1. BaB2O4 [R3c], -2% strain applied along the [0001] axis: DFT-r2SCAN a-axis length 12.60 angstrom, cell parameter along the c axis 12.45 angstrom, mass per unit volume 3.890 g/cm^3, average distance from each atom to its closest neighbor 1.528 angstrom, d_min(O–first shell) 1.318 angstrom, first-shell O bond distance (max.) 1.415 angstrom; vs observed: unstrained BaB2O4 (β, R3c): a = 12.532, c = 12.712 Å, density 3.849 g/cm³
2. Fe4ZnGa3 [R-3m], ε = -2.4% along [1-100], all other strain components zero: DFT-PBEsol average distance from each atom to its closest neighbor 2.419 angstrom, d_min(Ga–first shell) 2.417 angstrom, first-shell Ga bond distance (max.) 2.488 angstrom
3. Au4AgSb [C2/m]: PET-MAD-S 1.6 (machine-learned potential) (remark: doubtful: it relaxed to a cell whose proportions differ from the given one's by over 8%) bulk modulus B 107 GPa
4. Fe4Pt3Co [C2/m]: DFT-HSE06 density of electronic states g(E) within roughly 0.2 eV on either side of the Fermi level 0.333 states/eV per atom, electron spin polarization in an energy window around E_F -47.41 %, largest on-site spin moment 3.474 μB
5. ScCuPb [P-62m], biaxially strained by -1.6% in the (10-10) plane: PET-MAD-S 1.6 (machine-learned potential) mean atomic volume 20 A^3/atom
6. Ba2CaWO6 [Fm-3m]: DFT-HSE06 theoretical bandgap 3.9 eV; vs observed: Ba2CaWO6 (I4/m): optical gap 3.6 eV (at room temperature, from the onset of optical absorption)
7. BiAsS3 [R3m]: rVV10 lowest q = 0 optical phonon frequency ν_opt (minus sign if imaginary) -41.50 cm^-1
8. delta-SnAu [P6_3/mmc]: DFT-PBEsol density of electronic states g(E) within roughly 0.2 eV on either side of the Fermi level 0.321 states/eV per atom, Fermi-surface average of v_F 11.43 10⁵ m/s, G_Hill 23.34 GPa, E_VRH 64.48 GPa, elastic modulus C11 110.8 GPa, elastic modulus C12 83.17 GPa; vs observed: Young's modulus 87 GPa (nanoindentation)